{"compound": "SnSi2O6", "space_group": "C2", "method": "PBE+SOC", "harmonic average of the effective mass of holes over crystal directions [m_0]": 2.961}
{"compound": "ordered Na0.5Li0.5S", "space_group": "P-3m1", "method": "WC", "remark": "doubtful: it includes the strain energy of another functional's geometry", "ΔE relative to the P63/mmc configuration [meV/atom]": 29.64}
{"compound": "NiTi7Si8", "space_group": "Pm", "system": "-0.75% isotropic strain within the (001) plane", "method": "PBEsol", "distance from Ni to its farthest first-shell neighbor [angstrom]": 2.480, "ε_⊥ (normal to the (001) plane) [%]": 0.650}
{"compound": "Te-I", "method": "r2SCAN+D3(BJ)", "volume [Å³/atom]": 34.2, "experiment": "volume = 33.77 Å³/atom (diffraction)"}
{"compound": "MnTa3S6", "space_group": "P63/mcm", "method": "MACE-MPA-0 (machine-learned potential)", "Hill shear modulus [GPa]": 51.94, "VRH-averaged elastic modulus E [GPa]": 115.9, "single-crystal elastic constant C11 [GPa]": 172.2, "single-crystal elastic constant C12 [GPa]": 52.42, "single-crystal elastic constant C13 [GPa]": -6.10, "single-crystal elastic constant C33 [GPa]": 81.28}
{"compound": "PtZrGe", "space_group": "F-43m", "method": "PW91", "enthalpy of formation [eV/atom]": -1.02}
{"compound": "body-centered cubic Nb", "system": "-1.5% isotropic strain within the (001) plane", "method": "PBEsol", "crystallographic density D_x [g/cm^3]": 8.954, "mean nearest-neighbor separation [angstrom]": 2.819, "minimum distance from Nb to its nearest neighbors [angstrom]": 2.819, "distance from Nb to its farthest first-shell neighbor [angstrom]": 2.819, "ε_⊥ (normal to the (001) plane) [%]": 1.567, "experiment": "unstrained Nb (bc cubic, Im-3m): density = 8.57 g/cm³ (293 K)"}
{"compound": "Mn2Cu3", "space_group": "C2/m", "method": "LDA", "calculated band-gap energy [eV]": 0.00}
{"compound": "HfSi2O6", "space_group": "C222", "system": "(100) plane strained biaxially by -2.4%, remaining dimensions unchanged", "method": "r2SCAN", "calculated min. direct gap [eV]": 5.753}
{"compound": "Sn2SbNbO6", "space_group": "Amm2", "method": "r2SCAN+rVV10", "harmonic average of the effective mass of holes over crystal directions [m_0]": 0.559}
{"compound": "Hg3Cd5S7Se", "space_group": "R3m", "method": "Stillinger-Weber (force field)", "softest optical mode frequency at q = 0 (negative if unstable) [cm^-1]": 26.39}
{"compound": "Cd3BeO4", "space_group": "P3m1", "method": "LDA", "remark": "doubtful: it includes the strain energy of another functional's geometry", "enthalpy of formation [eV/atom]": -1.55}
{"compound": "Mn4CaBa3O12", "space_group": "P-3m1", "method": "PET-OMat-S (machine-learned potential)", "remark": "not the ground state; without LO-TO splitting", "ω_max(Γ) [cm^-1]": 689}
{"compound": "Sc2GeSiO7", "space_group": "Cm", "method": "SevenNet-l3i5 (machine-learned potential)", "volume [Å³/atom]": 12.3}
{"compound": "TiAs", "space_group": "Fm-3m", "system": "-4.5% isotropic strain within the (001) plane", "method": "optB88-vdW", "remark": "without LO-TO splitting", "ω_max(Γ) [cm^-1]": 337}
{"compound": "Fe9VNb2", "space_group": "P63mc", "method": "PBE", "enthalpy of formation [eV/atom]": -0.08}